According to r2SCAN+D3(BJ), NbMo2SSe5 in Cm, monoclinic has an average volume per atom of 20.4 A^3/atom.
According to SevenNet-0 (machine-learned potential), Mg3Pt7 intermetallic in C2/m, monoclinic has an average volume per atom of 15.7 A^3/atom.
According to r²SCAN, ordered CdS0.2Te0.8 in Cm, monoclinic has an average volume per atom of 33.0 A^3/atom.
According to GGA-PBEsol, gamma-cesium lead trichloride has an average volume per atom of 32.3 A^3/atom. In the lab, CsPbCl3 (Pm-3m) shows a volume of 35.22 Å³/atom (diffraction).
According to PET-OMat-S (machine-learned potential), CdIn4P4Se in R3m, rhombohedral has an average volume per atom of 27.1 A^3/atom.
According to PET-OMat-S (machine-learned potential), Ni3AgSn2Bi in Cm has an average volume per atom of 18.3 A^3/atom.
At the rev-vdW-DF2 level, Al2SnI2Br4 in P1, triclinic shows an average volume per atom of 35.4 A^3/atom.
At the GGA-PBEsol level, CsRbNa2Cu2P2 in Pm shows an average volume per atom of 26.6 A^3/atom.
According to HSE, the scandium silver telluride ScAgTe2 in P2/m, monoclinic has an average volume per atom of 29.3 A^3/atom.
At the SevenNet-0 (machine-learned potential) level, hafnium(IV) nitride (Hf3N4) in R-3m, rhombohedral shows an average volume per atom of 12.1 A^3/atom. Experimentally, Hf3N4 (I-43d) has a volume of 10.75 Å³/atom (diffraction).
According to GGA-PBEsol, Al3BAs2P2 in Cm, monoclinic has an average volume per atom of 19.3 A^3/atom.
According to SevenNet-l3i5 (machine-learned potential), Mn3Fe3PtCo in P4mm has an average volume per atom of 12.0 A^3/atom.
At the r2SCAN+D3(BJ) level, vanadium disulfide (VS2) in Cmcm, orthorhombic shows an average volume per atom of 17.3 A^3/atom.
According to MACE-MPA-0 (machine-learned potential), Sr3Ca3As4P2 in P-62m, hexagonal has an average volume per atom of 27.8 A^3/atom.
According to r²SCAN, the copper silver hafnium phosphide Cu3AgHf2P4 in Cm, monoclinic has an average volume per atom of 16.0 A^3/atom.
At the HSE level, MgScPd5Pt in I212121 shows an average volume per atom of 15.5 A^3/atom.
At the PET-OMat-S (machine-learned potential) level, IrPt6Ag intermetallic in P4/mmm, tetragonal shows an average volume per atom of 15.7 A^3/atom.
At the r2SCAN+D3(BJ) level, the titanium tin sulfide TiSn3S8 in P2/m, monoclinic shows an average volume per atom of 22.1 A^3/atom.
According to r2SCAN+SOC, the barium copper selenide BaCuSe2 in P4/nmm, tetragonal has an average volume per atom of 25.6 A^3/atom.
According to HSE, Cs2RbMg12As9 in Cmmm has an average volume per atom of 26.8 A^3/atom.
At the HSE level, RbK2H2F in I4/mmm, tetragonal shows an average volume per atom of 22.8 A^3/atom.
According to DFT-LDA, ZrSnS2Se2 in C2/m, monoclinic has an average volume per atom of 23.5 A^3/atom.
At the GGA-PBEsol level, the iron gallium silicide Fe3Ga2Si4 in Cmcm, orthorhombic shows an average volume per atom of 12.2 A^3/atom.
At the PET-OMat-S+D3(BJ) (machine-learned potential) level, KLi2AsBr6 in R-3, rhombohedral shows an average volume per atom of 29.6 A^3/atom.
At the r2SCAN+rVV10 level, Bi3GaS3Se3 in Pm shows an average volume per atom of 26.8 A^3/atom.
At the PET-OMAD-S (machine-learned potential) level, the scandium zirconium germanide ScZrGe in P4/nmm, tetragonal shows an average volume per atom of 20.1 A^3/atom.
According to r²SCAN, Cu2CdSiS2Se2 in Fmm2 has an average volume per atom of 20.7 A^3/atom.
At the r²SCAN level, the zirconium tantalum niobium nitride ZrTaNbN in P4mm, tetragonal shows an average volume per atom of 15.4 A^3/atom.
At the EAM (force field) level, 4H-Ag in P63/mmc shows an average volume per atom of 17.1 A^3/atom. In the lab, it shows a volume of 18.04 Å³/atom (diffraction).
According to PET-OMAD-S (machine-learned potential), Sr3P2 in P-3m1 has an average volume per atom of 29.6 A^3/atom.
At the PET-OMAD-S (machine-learned potential) level, InGa2As2Sb in P1, triclinic shows an average volume per atom of 26.3 A^3/atom.
According to HSE, Li2CuPS4 in Aem2, orthorhombic has an average volume per atom of 18.8 A^3/atom.